{"compound": "Mg4RhAg", "space_group": "P4/mmm", "system": "at 4.5 GPa", "method": "PBEsol", "mean density of states in a window of roughly ±0.2 eV centred on EF [states/eV per atom]": 0.280}
{"compound": "Li2Sn2BrCl5", "space_group": "P1", "method": "MACE-MPA-0 (machine-learned potential)", "E_form [eV/atom]": -1.41}
{"compound": "H-phase Ti2AlN", "method": "PET-MAD-S 1.6 (machine-learned potential)", "E_form [eV/atom]": -1.31}
{"compound": "AsSeCl", "space_group": "C2/m", "method": "r²SCAN+D3(BJ)", "conduction-band effective mass [m₀]": 0.56}
{"compound": "CsYSe2", "space_group": "P-3m1", "method": "PET-OMat-S (machine-learned potential)", "incompressibility [GPa]": 33}
{"compound": "AuGe2SiP4", "space_group": "Fmm2", "method": "PBEsol", "remark": "without LO-TO splitting", "maximum zone-center phonon frequency (no LO-TO splitting) [cm^-1]": 449}
{"compound": "La2Al2Se3S", "space_group": "Pm", "method": "HISS", "conduction-band effective mass [m₀]": 0.50}
{"compound": "AgIn3Sb2Te2", "space_group": "P-4m2", "method": "r²SCAN", "remark": "without LO-TO splitting", "maximum zone-center phonon frequency (no LO-TO splitting) [cm^-1]": 181}
{"compound": "Rb2SnCl2Br4", "space_group": "C2/m", "method": "PET-MAD-S 1.6+D3(BJ) (machine-learned potential)", "lowest optical phonon frequency at Γ (imaginary shown as negative) [cm^-1]": 18.49}
{"compound": "BeZn2CdSeTe3", "space_group": "Pm", "system": "at 4 GPa", "method": "HSE06", "calculated minimum vertical band gap [eV]": 1.920}
{"compound": "Zr2S3Te", "space_group": "P3m1", "method": "vdW-DF-C09", "volume [A^3/atom]": 23.2}
{"compound": "TiMo2Ga", "space_group": "P4/mmm", "method": "PBEsol", "bulk resistivity × MFP, c direction [10⁻¹⁶ Ω m²]": 12.99}
{"compound": "In3Al2NAs4", "space_group": "Imm2", "method": "SevenNet-l3i5 (machine-learned potential)", "incompressibility [GPa]": 57}
{"compound": "NiAs-type magnesium telluride", "space_group": "P63/mmc", "method": "LDA", "volume [A^3/atom]": 25.0, "experimental value": "MgTe (P63mc): volume = 32.42 Å³/atom (diffraction)"}
{"compound": "Rb2CaCl2I2", "space_group": "I4/mmm", "method": "LMBJ", "calculated bandgap [eV]": 5.45}
{"compound": "Ca2Mn2Ge2C", "space_group": "C2/m", "method": "PET-OMat-S (machine-learned potential)", "incompressibility [GPa]": 65}
{"compound": "ordered Rb0.5K1.5Po", "space_group": "P-4m2", "method": "r²SCAN+D3(BJ)-ATM", "average ε∞": 3.571, "direction-averaged n(0)": 1.890}
{"compound": "Hf2SnS3Se3", "space_group": "R3", "method": "rVV10", "E_form [eV/atom]": -1.08}
{"compound": "VF2Cl2", "space_group": "P2/c", "system": "P = 1.5 GPa", "method": "r²SCAN+D3(BJ)", "remark": "doubtful: two programs disagree under rVV10", "b-axis length [Å]": 7.418, "distance from fluorine to the closest atom in its first coordination shell [Å]": 1.810, "longest F bond length in the first coordination shell [Å]": 1.810}
{"compound": "Cs3AgMoWO8", "space_group": "P3m1", "method": "mTASK", "remark": "doubtful", "hole effective mass (harmonic mean over directions) [m₀]": 7.295}
{"compound": "Lu2Al2GaN5", "space_group": "R-3m", "system": "-3.6% uniaxial strain along [1-100], other dimensions held", "method": "PBEsol", "static k value": 34.5}
{"compound": "cubic sodium antimonide", "space_group": "Fm-3m", "method": "revM06", "calculated bandgap [eV]": 2.68, "experimental value": "Na3Sb (α, P63/mmc): band gap = 1.1 eV"}
{"compound": "TaVGa2", "space_group": "Amm2", "system": "-0.8% equibiaxial strain in (001)", "method": "PBEsol", "lowest optical phonon frequency at Γ (imaginary shown as negative) [cm^-1]": 62.97}
{"compound": "NaAlSnS4", "space_group": "I-4", "method": "r²SCAN", "volume [A^3/atom]": 25.9}
{"compound": "Pd8CuAu", "space_group": "Cmmm", "method": "HSE06", "mean density of states in a window of roughly ±0.4 eV centred on EF [states/eV per atom]": 0.854, "maximum phonon frequency at Γ (simulation cell) [cm^-1]": 213.2}
{"compound": "Al2CS", "space_group": "I-42d", "method": "ωB97X", "calculated bandgap [eV]": 7.31}
{"compound": "ordered ZnS0.25Te0.75", "space_group": "I-42m", "method": "PET-MAD-S 1.6 (machine-learned potential)", "volume [A^3/atom]": 26.0}
{"compound": "V2W2CN", "space_group": "I-4m2", "method": "r²SCAN", "room-temperature resistivity [micro-ohm cm]": 26.7}
{"compound": "Ga3PAs2", "space_group": "Cmc21", "method": "PBEsol", "lowest optical phonon frequency at Γ (imaginary shown as negative) [cm^-1]": 59.57, "lattice thermal conductivity at 300 K, averaged over x, y and z [W/(m K)]": 28.36, "mean phonon thermal conductivity κph at 300 K, excluding phonon-isotope scattering [W/(m K)]": 28.84}
{"compound": "Hf4C2AsTe", "space_group": "P-6m2", "method": "BEEF-vdW", "volume [A^3/atom]": 16.8}
{"compound": "W3Al", "space_group": "Pm-3n", "method": "r²SCAN", "cell parameter a [Å]": 4.977, "density ρ [g/cm^3]": 15.59, "mean nearest-neighbour distance [Å]": 2.562}
{"compound": "Zr4Ni4AlGaSb2", "space_group": "I-4", "method": "GAM", "mixing energy relative to Zr2Ni2GaSb and Zr2Ni2AlSb in the I-42d structure [meV atom⁻¹]": -0.105}